{"compound": "CuGa₂Te₄", "space_group": "I-42m", "method": "HSE06", "electronic DOS in a window of about ±0.2 eV centered on the Fermi energy [states/eV per atom]": 0.409}
{"compound": "Rh4InSn6", "space_group": "I-42m", "system": "(001) surface, 9.7 Å film", "method": "r²SCAN+SOC", "WF [eV]": 4.7}
{"compound": "SrAu₂In", "space_group": "P6₃/mmc", "system": "neutral In antisite on the Au site (In(Au)), 32-atom simulation cell, with respect to the elemental phases", "method": "PBEsol", "formation energy [eV]": 0.4}
{"compound": "NaLiZnO2", "space_group": "C2/m", "method": "HSE06", "lattice parameter a [Å]": 10.75, "lattice parameter b [Å]": 3.265, "cell parameter along the c axis [Å]": 6.711, "density [g/cm3]": 3.651, "mean nearest-neighbour distance [Å]": 1.984, "interaxial angle β in the conventional cell [°]": 100.6}
{"compound": "cubic MgO₂", "system": "Te substituting for Mg (Te(Mg)), sublattice concentration 1/16", "method": "DD-RSH-CAM", "remark": "doubtful", "computed largest spacing between adjacent energy levels near the Fermi level [eV]": 2.340, "expt.": "MgO2 (Pa-3): optical gap = 4.41 eV (nanostructure, UV-Vis absorption)"}
{"compound": "NaAsS₂", "space_group": "C2/c", "system": "(001)-oriented surface, 13.7 Å thick film", "method": "TASK", "VBM depth below vacuum [eV]": 5.1}
{"compound": "MgS", "space_group": "P63mc", "system": "(10-10) surface, 10.4 Å film", "method": "PBEsol", "E_vac − E_CBM [eV]": 4.0}
{"compound": "IrGe", "space_group": "Pnma", "system": "(100)-oriented surface, 8.3 Å thick film", "method": "r2SCAN", "WF [eV]": 4.9}
{"compound": "MgCd₅HgTe₇", "space_group": "P1", "system": "neutral Mg antisite on the Cd site (Mg(Cd)) (site 2 of 5), 28-atom supercell", "method": "HSE06", "computed largest spacing between adjacent energy levels near the Fermi level [eV]": 1.528, "computed gap between the highest occupied and lowest unoccupied levels [eV]": 1.528}
{"compound": "Na₄LiSbO₅", "space_group": "Cm", "method": "MACE-MPA-0 (machine-learned potential)", "volume [Å^3/atom]": 13}
{"compound": "NbWV₂S₈", "space_group": "P3m1", "method": "PBEsol+DMFT", "largest persistent d-electron local moment in the paramagnet [μ_B]": 0.530, "maximum instantaneous local moment of a d shell [μ_B]": 1.828}
{"compound": "Nb₃WSeTe₇", "space_group": "Cm", "system": "Ta substituting for Nb (Ta(Nb)) (site 2 of 3), sublattice concentration 1/9", "method": "HSEsol", "electronic DOS in a window of about ±0.4 eV centered on the Fermi energy [states/eV per atom]": 0.509}
{"compound": "Zr2NbAu", "space_group": "P4/mmm", "method": "PBEsol", "elastic constant C13 [GPa]": 113.7, "elastic constant C33 [GPa]": 172.6, "elastic constant C44 [GPa]": 63.20, "polycrystalline Poisson's ratio ν (Hill average)": 0.363, "polycrystalline longitudinal sound velocity [km s⁻¹]": 4.392, "polycrystalline transverse sound velocity [km s⁻¹]": 2.038}
{"compound": "Fe₃Al", "space_group": "Fm-3m", "system": "vanadium substituting for Fe (next to 4 Al and 4 Fe), sublattice concentration 1/24", "method": "TM", "remark": "doubtful", "electronic DOS in a window of about ±0.4 eV centered on the Fermi energy [states/eV per atom]": 0.945, "spin polarisation in the vicinity of the Fermi level [%]": -30.08, "net spin magnetic moment per cell [μ_B]": 43.23, "largest local magnetic moment (spin contribution) [μ_B]": 2.313}
{"compound": "Y₂CN₂O₂", "space_group": "P-3m1", "system": "(11-20)-oriented surface, 3.7 Å thick film", "method": "optB86b-vdW", "remark": "doubtful: it includes the strain energy of another functional's geometry", "surface energy σ [J/m^2]": 1.1}
{"compound": "Bi2O3", "space_group": "Pbcn", "system": "(010) surface, 10.4 Å film", "method": "HISS", "VBM depth below vacuum [eV]": 5.9}